- Y₆ScInN₈ [C2/m], +2.25% [001] uniaxial strain: DFT-PBE a-axis length 22.23 Å, unit-cell parameter b 3.407 Å, c-axis lattice parameter 6.080 Å, mass per unit volume 5.840 g/cm^3, nearest-neighbor distance averaged over all atoms 2.393 Å, distance from yttrium to the closest atom in its first coordination shell 2.383 Å
- Cd₂MgSSe₂ [I-4m2]: DFT-PBE min. optical phonon freq. at Γ (imag. as negative) 49.43 cm^-1
- BaSrZr₂O₆ [Amm2], -1.2% [001] uniaxial strain: hybrid DFT (HSE06) calculated Eg (direct) 5.137 eV
- Ag₂InGaO₄ [P-6m2]: DFT-PBE min. optical phonon freq. at Γ (imag. as negative) 18.43 cm^-1
- Au₄NI [I-4m2]: PET-MAD-S 1.6 (machine-learned potential) incompressibility 91 GPa
- Ga₂ScB₃As₆ [P3m1]: DFT-PBE mass per unit volume 4.849 g/cm^3, nearest-neighbor distance averaged over all atoms 2.246 Å, a-axis length 3.668 Å, c-axis lattice parameter 19.59 Å, mean distance between the As site and its first-shell neighbors 2.329 Å
- NbMoN₂ [Pmm2], (001) in-plane biaxial strain of -3.6%, no out-of-plane cell relaxation: PET-OMat-S (machine-learned potential) strain energy Es 79.55 meV atom⁻¹, mean biaxial stress (tension positive) -36.19 GPa
- In2Al2S3Se [Pm]: DFT (LDA) directionally averaged hole effective mass (harmonic mean) 0.516 m₀
- GeBi2Te4, sheet: HSE06@PBE calculated bandgap 1.4 eV
- SnCSi₂O₈ [P3m1]: DFT (r2SCAN) (remark: doubtful: it includes the strain energy of another functional's geometry) formation energy per atom -2.0 eV atom⁻¹
- W [Pm-3n]: PET-OMAD-S (machine-learned potential) cell volume per atom 16 Å³/atom; vs experiment: volume = 16.42 Å³/atom (diffraction)
- W₃MoSe₂Te₆ [Pm], biaxially strained by -0.5% in the (001) plane: PBE+D3(BJ) cell volume per atom 23 Å³/atom
- ordered Ta₀.₇₅Nb₀.₂₅C [Pmmm]: DFT-PBEsol cell volume per atom 11 Å³/atom
- beta-gallium nitride, biaxially strained by +2.4% in the (110) plane: HSE06@PBE calculated bandgap 2.6 eV; vs experiment: unstrained GaN (cubic, F-43m): band gap = 3.23 eV (300 K)
- CaScGaC₂ [P-4m2]: DFT-PBEsol mass per unit volume 3.612 g/cm^3, nearest-neighbor distance averaged over all atoms 2.365 Å, a-axis length 3.940 Å, c-axis lattice parameter 5.295 Å, mean Ca-site bond distance (CN = 4) 2.359 Å
- ordered Ge₀.₁₂₅Si₀.₈₇₅ [Cmm2], P = 3 GPa: DFT-PBEsol (remark: doubtful: the gap is so narrow that the bands may be crossed or inverted) calculated bandgap 0.1 eV